formula, symmetry, method, remark, computed energy band gap [eV], measured
hafnium tantalum selenide (HfTaSe), No. 129, hybrid DFT (HSE06), -, 0.00, -
RbMgInAs2, C2/m, hybrid DFT (HSE06), -, 1.30, -
Th3N4, R-3m, GW (G0W0@r2SCAN), -, 2.49, band gap = 1.7 eV
Pd-Pt-Cu compound Pd2Pt8Cu, No. 12, DFT (r2SCAN), -, 0.00, -
Ba4Zr3S10, I4/mmm, hybrid DFT (HSE06), -, 1.19, -
Ba-Au-In compound Ba2Au2In, No. 65, DFT (r2SCAN), -, 0.00, -
manganese indium vanadium chloride (MnIn2VCl6), No. 2, hybrid DFT (HSE06), -, 3.32, -
potassium platinum phosphide (K3PtP2), No. 15, hybrid DFT (HSE06), -, 0.00, -
Hg2CrPaO6, R-3, hybrid DFT (HSE06), -, 2.25, -
uranium titanium bromide (UTiBr6), No. 12, hybrid DFT (HSE06), -, 1.22, -
cesium potassium indium hydride (Cs2KInH6), No. 225, hybrid DFT (HSE06), -, 3.00, -
Li3DyEr2Te6, C2/m, hybrid DFT (HSE06), 4f levels left out, 1.57, -
sodium actinium plutonium sulfide (Na3AcPu2S6), No. 12, hybrid DFT (HSE06), -, 2.76, -
C16H14F6N4O6S2Te2, No. 2, r2SCAN+rVV10, -, 1.48, -
AlTe, R3m, hybrid DFT (HSE06), -, 1.46, -
Cs2CrP3O10, No. 14, hybrid DFT (HSE06), -, 5.19, -
molybdenum oxide (Mo4O11), No. 1, hybrid DFT (HSE06), -, 0.60, -
thallium plutonium telluride (TlPuTe2), No. 166, hybrid DFT (HSE06), -, 1.23, -
Ba2P2O7, No. 1, DFT (r2SCAN), -, 6.15, -
actinium magnesium rhodium oxide (Ac2MgRhO6), No. 14, hybrid DFT (HSE06), -, 1.41, -
strontium gold oxide (SrAu2O2), No. 141, hybrid DFT (HSE06), -, 2.22, -
BaS2O7, No. 2, hybrid DFT (HSE06), -, 7.02, -
cesium calcium thulium chloride (CsCaTmCl6), No. 149, hybrid DFT (HSE06), 4f levels left out, 7.17, -
Dy3WO6(BO3), P63, hybrid DFT (HSE06), 4f levels left out, 4.88, -
Ba2SeS6, P-1, hybrid DFT (HSE06), -, 2.00, -
barium iron gallium oxide (Ba3Fe2GaO9), No. 164, hybrid DFT (HSE06), -, 0.00, -
Cd2PAt, No. 122, hybrid DFT (HSE06), -, 1.50, -
Ba(O2)3, No. 15, hybrid DFT (HSE06), -, 0.65, -
SrFe2As2, I4/mmm, hybrid DFT (HSE06), -, 0.26, -
barium lanthanum iron oxide (BaLaFe2O6), No. 225, hybrid DFT (HSE06), -, 0.00, -
rubidium thallium iodide (Rb5TlI6), No. 12, hybrid DFT (HSE06), -, 4.72, -
Ag2ZnSbS4, I-4, hybrid DFT (HSE06), -, 0.00, -